| Crystal | Space group | Case | Functional | Remark | Result | expt. |
|---|---|---|---|---|---|---|
| SnS, doped with 10^19.1 cm⁻³ Na, grown at 400 °C with anion share 1 | - | - | r2SCAN | - | log10 of the holes per cm³ 19.81; acceptor level 0.00141 eV; supersaturation -0.278 eV | - |
| (001) Au₂Ag₉Sb surface | C2/m, no. 12 | - | RPBE | relaxed again to a volume 11% larger than its try's | adsorption energy of S by RPBE 0.49 eV | - |
| Rh₂Si | Pnma, no. 62 | - | r2SCAN meta-GGA | - | formation energy -0.75 eV per atom | - |
| Ga₂Nb₂Ti₄C₅ | P3̄m1, no. 164 | - | r2SCAN meta-GGA | - | magnetic moment 0.00 μB per atom | - |
| rubidium cadmium bromide | Pnma, no. 62 | - | r2SCAN+rVV10 | - | formation energy -1.46 eV per atom | formation enthalpy = -727 kJ/mol, or -1.507 eV per atom (by solution calorimetry) |
| Si with 1×10¹⁵ cm⁻³ Al at +0.35% strain | - | - | effective-mass theory with HSE06 parameters and dopant level | the next with an even envelope | splitting to the next level 25.6 meV | - |
| CuI, doped with 10^19.5 cm⁻³ Li, grown at 350 °C with anion share 0.8 | - | - | HSE (33% exact exchange) defect energies in mass action | - | log10 of the holes per cm³ 20.27; log10 of the solubility per cm³ 20.74; supersaturation -0.153 eV | - |
| strontium hydride iodide | P4/nmm, no. 129 | - | a calculation of Ce³⁺'s light (PBEsol ΔSCF and a learned potential's force constants) | - | width of each of Ce³⁺'s two emission bands at 300 K 353 meV | - |
| Ga₃InAs₄ under +1.35% strain | - | - | HSE with spin-orbit coupling, exact exchange interpolated by composition | - | height of the lowest X or L valley 0.586 eV | - |
| TmScS3 | R-3 | - | r2SCAN meta-GGA | - | density 4.55 g/cm³; energy above competing phases 31 meV/atom | - |
| indium oxyfluoride | Fddd, no. 70 | - | r2SCAN meta-GGA | - | density 6.27 g/cm³; cohesive energy 4.28 eV/atom | density = 6.6 g/cm³ |
| Al2S3 | Cc | - | HSE06+D3 | - | calculated least direct gap 4.02 eV; density 2.42 g/cm³ | Al2S3 (P61): band gap = 4.1 eV; Al2S3 (wurtzite, P63mc): density = 2.55 g/cm³ |
| Zr2Ni | Cmcm | (010) surface, no spin | r2SCAN meta-GGA | - | surface energy 1.62 J/m² | - |
| YTlO₂Br₂ | P2₁/m, no. 11 | - | r2SCAN+rVV10 | - | volume 23.4 Å³ per atom | - |
| CdCa₄O₅ | I4/m, no. 87 | - | r2SCAN+rVV10 | - | formation energy -2.90 eV per atom | - |
| CdCsSbSe₃ | P2₁/c, no. 14 | - | r2SCAN+rVV10 | - | magnetic moment 0.00 μB per atom | - |